According to r2SCAN+rVV10, Tl2CuRhCl6 (I4/m) has a calculated least direct gap of 0.67 eV. At the VASP (PBEsol) level, +0.6% strained SiC with P doping of 1 × 10¹⁶ cm⁻³ (remark: the next with an even envelope) shows a splitting to the next level of 32.2 meV. According to HSE06, NaZnP (P4/nmm, no. 129) has a calculated least direct gap of 1.78 eV. At the r2SCAN level, Sm2Bi4O9 (P21212, no. 18) shows a volume of 17 Å³/atom. According to r2SCAN+rVV10, CoSbSe (P21/c, no. 14) has a density of 7.84 g/cm³, an energy above competing phases of 8 meV/atom, a cohesive energy of 3.81 eV/atom and a states at Fermi level of 0.12 per eV per atom. Experiment gives CoSbSe (marcasite type, Pnnm) a density of 7.68 g/cm³ (298 K, X-ray density). At the r2SCAN+U level, layered LiVO2 shows a largest atomic moment of 1.48 μB and a magnetisation of 0.00 T. At the r2SCAN level, a (111)-oriented Fe2AlB2 MAB phase surface (remark: on (111), with the saddle 0.43 eV below the gas) shows a barrier to splitting gaseous H2 in r2SCAN of 0.00 eV. At the r2SCAN+rVV10 level, a (001)-oriented ordered GeSe0.5S0.5 surface (Pmc21, no. 26) shows a semilocal electron affinity of 3.72 eV and a semilocal ionisation energy of 4.97 eV. Experiment gives GeSe0.5S0.5 (alloy, Pnma) an ionisation energy of 5.6 eV (XPS).